DFT results

## dicalcium aluminate (Ca₂Al₂O₅) (Ima2), Cd_Al (4-fold site), 1 in 8
N12 results
remark: doubtful: it includes the strain energy of another functional's geometry
substitution energy E_sub: 7.2 eV

## S₅Sn₄Te₃ (Pm), S_Te⁰ (site 2 of 3), 24-atom cell
rVV10 results
density of electronic states g(E) within roughly 0.4 eV on either side of the Fermi level: 0.225 states/eV per atom

## Al₆Ni₅Pt (Pmmm), Pt_Al⁰ (next to 6 Al and 8 Ni), 24-atom cell, from the pure elements
DFT-LDA results
remark: doubtful: it includes the strain energy of another functional's geometry
E_f: 0.4 eV

## HgSeTe₂Zn₂ (P3m1), V_Hg⁰ (next to 4 Te), 36-atom cell, from the pure elements
r2SCAN+SOC results
E_f: 1.1 eV

## Cr₈N(100) surface (P4₂/mnm), 4.1 Å film
HSE12 results
remark: doubtful: it includes the strain energy of another functional's geometry
surface energy: 3.6 J/m²

## Ag₂Au₃In₃ (P6₃/mcm), Cd_Ag, 1 in 8
HSE06 hybrid DFT results
density of electronic states g(E) within roughly 0.4 eV on either side of the Fermi level: 0.248 states/eV per atom

## ZnHgS2 (Pmc21)
r2SCAN meta-GGA results
effective mass of electrons: 0.11 m_0

## AsIn₅P₄(100) surface (I-4), 18.7 Å film
HSE06 hybrid DFT results
calculated band gap E_g: 1.5 eV

## t-hafnia
r2SCAN meta-GGA results
volume per atom: 11 Å^3/atom
experimental value: HfO2 (P21/c): volume 11.53 Å³/atom (diffraction)

## Zr2Ti2VN5 (I4mm), (110) surface, 8.7 Å film
HISS results
work function φ: 2.3 eV

## Mg2Ir5CoB2 (P4/mbm), neutral Co vacancy, 40-atom cell
r2SCAN meta-GGA results
avg. 1NN radial relaxation around the defect (+ outward, − inward): -0.052 Å
maximum host-atom displacement: 0.116 Å

## layered perovskite distrontium ruthenate(100) surface (I4/mmm), 3.8 Å film
HISS+SOC results
remark: doubtful
electron affinity: 2.8 eV